DFT results

Within WC, NaFeS3 (R-3) (+2% biaxial strain in the (0001) plane) (remark: without LO-TO splitting) is found to have an ω_max(Γ) of 405 cm-1.

Within PBEsol, Sc3Al2GaN6 (No. 156) (remark: without LO-TO splitting) is found to have an ω_max(Γ) of 768 cm-1.

Al2In2P3As (No. 156) was studied in MACE-MPA-0 (machine-learned potential) (remark: without LO-TO splitting), where its ω_max(Γ) equals 415 cm-1.

InGaBP3 (No. 186) was studied in PET-MAD-S 1.6 (machine-learned potential) (remark: without LO-TO splitting), where its ω_max(Γ) equals 702 cm-1.

Co2In3 (No. 164) was studied in SevenNet-l3i5 (machine-learned potential) (remark: without LO-TO splitting), where its ω_max(Γ) equals 210 cm-1.

Within r2SCAN, D03 Fe3Ge (remark: without LO-TO splitting) is found to have an ω_max(Γ) of 282 cm-1.

Bi2O2Se (bismuth oxyselenide) (No. 139) was studied in HSE06 (remark: without LO-TO splitting), where its ω_max(Γ) equals 438 cm-1.

SrZn2Y (No. 225) was studied in LDA (remark: without LO-TO splitting), where its ω_max(Γ) equals 152 cm-1.

TiSi2-type titanium digermanide (+1% biaxial strain in the (100) plane) was studied in HSE06 (remark: without LO-TO splitting), where its ω_max(Γ) equals 306 cm-1.

CsNa2Sb (No. 225) was studied in AM05 (remark: without LO-TO splitting), where its ω_max(Γ) equals 127 cm-1.

Within r2SCAN, AuCdAlTe3 (No. 8) (remark: without LO-TO splitting) is found to have an ω_max(Γ) of 322 cm-1.

Within vdW-DF2, WC-type molybdenum mononitride (No. 187) (remark: without LO-TO splitting) is found to have an ω_max(Γ) of 431 cm-1.

Within HSE06, RhNi2Sn (No. 123) (remark: without LO-TO splitting) is found to have an ω_max(Γ) of 254 cm-1.

Within rVV10, C2HgN2 (No. 122) (at 1 GPa) (remark: without LO-TO splitting) is found to have an ω_max(Γ) of 2196 cm-1. When C2HgN2 (I-42d) at ambient pressure is measured, the highest zone-centre phonon is 2194 cm⁻¹ (infrared spectroscopy).

Within HSE06, Mn2Fe3 (No. 12) (remark: doubtful; without LO-TO splitting) is found to have an ω_max(Γ) of 247 cm-1.

Zn2TiO4 (zinc orthotitanate) (No. 74) was studied in HSE06 (remark: without LO-TO splitting), where its ω_max(Γ) equals 702 cm-1. Experiment gives Zn2TiO4 (alloy, Fd-3m) a highest zone-centre phonon of 721 cm⁻¹ (295 K, polarized Raman).

Within PBEsol, Ti4TaWAl6 (C2/m) (remark: without LO-TO splitting) is found to have an ω_max(Γ) of 342 cm-1.

FeB (iron monoboride) (No. 187) (+0.75% biaxial strain in the (11-20) plane) was studied in LDA (remark: without LO-TO splitting), where its ω_max(Γ) equals 647 cm-1.

Within PBEsol, Zn2PN3 (Cmc21) (+2% biaxial strain in the (010) plane) (remark: without LO-TO splitting) is found to have an ω_max(Γ) of 945 cm-1.

Within PBEsol, W2Al (No. 164) (remark: without LO-TO splitting) is found to have an ω_max(Γ) of 308 cm-1.

Within LDA, La2Rh (No. 225) (remark: without LO-TO splitting) is found to have an ω_max(Γ) of 109 cm-1.

RaSrBr4 (R-3m) (+3% biaxial strain in the (0001) plane) was studied in PBEsol (remark: without LO-TO splitting), where its ω_max(Γ) equals 127 cm-1.

MgInP (P3m1) was studied in PET-OMat-S (machine-learned potential) (remark: without LO-TO splitting), where its ω_max(Γ) equals 239 cm-1.

MgLu2O4 (Imma) was studied in PBEsol (remark: without LO-TO splitting), where its ω_max(Γ) equals 669 cm-1.

AuGaSSe (I212121) (on the lattice of AgGaSSe) was studied in r2SCAN (remark: without LO-TO splitting), where its ω_max(Γ) equals 327 cm-1.

Within rigid-ion Morse (force field), SrZnO2 (strontium zinc oxide) (No. 62) (at 12 GPa) (remark: without LO-TO splitting) is found to have an ω_max(Γ) of 734 cm-1.

Sc2Rh4Cu2B (No. 139) was studied in PBEsol (remark: without LO-TO splitting), where its ω_max(Γ) equals 623 cm-1.

Within PBEsol, Y2Ag (No. 140) (remark: without LO-TO splitting) is found to have an ω_max(Γ) of 138 cm-1.

HfAu4 (No. 87) was studied in MACE-MPA-0 (machine-learned potential) (remark: without LO-TO splitting), where its ω_max(Γ) equals 132 cm-1.

rhombohedral Bi (R-3m) (+3% uniaxial strain along [1-100], other dimensions held) was studied in PBEsol (remark: without LO-TO splitting), where its ω_max(Γ) equals 94 cm-1. In experiments on unstrained Bi (rhombohedral, R-3m), the highest zone-centre phonon is 90 cm⁻¹ (single crystal, 300 K, Raman scattering).

InAlGa2TeSe3 (No. 8) (+1.6% biaxial strain in the (100) plane, other dimensions held) was studied in PET-MAD-S 1.6+D3(BJ) (machine-learned potential) (remark: without LO-TO splitting), where its ω_max(Γ) equals 371 cm-1.

Within EAM (force field), MoAl (Pmma) (remark: without LO-TO splitting) is found to have an ω_max(Γ) of 278 cm-1.